Calculated properties

hybrid DFT (HSE06) run on ordered BiGa0.5Al0.5O3 (No. 8) finished: computed minimum direct band gap = 3.84 eV
DFT (r2SCAN) run on NaPr2RuO6 (P21/c) finished: average volume per atom = 13 A^3/atom [experiment: volume 12.89 Å³/atom (diffraction)]